Calculated properties

At the r²SCAN+D3(BJ) level, Sr2H4SeS3 [Cm] (-3% uniaxial strain along [001]) shows a lowest zone-centre optic mode frequency (negative when imaginary) of 32.07 1/cm.
At the DFT-LDA level, orthorhombic Sn₂CSi₅ [Cmm2] (remark: doubtful: it includes the strain energy of another functional's geometry) shows a ΔH_f of 0.35 eV/atom.
At the r2SCAN meta-GGA level, triclinic Al₆AsP₃Sb₂ [P1] shows a ΔH_f of -0.53 eV/atom.
At the HISS level, orthorhombic Ta-Mo compound Ta₂Mo [Fmmm] shows a calculated band-gap energy of 0.00 eV.
At the DFT (PBEsol) level, orthorhombic manganese osmium silicide (Mn₂OsSi) [Pmmm] (remark: doubtful) shows a bulk modulus B of 260 GPa.
According to r2SCAN meta-GGA, rhombohedral Pd-Cu compound PdCu [R3̄m] (at the lattice parameters of PdAg) has a ρ_ph(300 K) in the ab plane of 6.873 μΩ-cm, a 300 K lattice-scattering resistivity along c of 6.208 μΩ-cm, an electron-phonon mass enhancement parameter λ of 0.223 and an electron mean free path λ (300 K) of 15.91 nm. Experimentally, unstrained PdCu (Pm-3m) has a resistivity of 5.48 μΩ cm (polycrystal, 295 K, resistometry).
At the HSE06 hybrid DFT level, Cs2Cd2SPo2 [C2/m] (+1% uniaxial strain along [001]) shows a longest Cs bond length in the first coordination shell of 3.449 Å and an average transverse strain of -0.213 %.
According to HSE06 hybrid DFT, LaAuZn2Ge [Fmm2] has a mean atomic volume of 20.4 A^3/atom.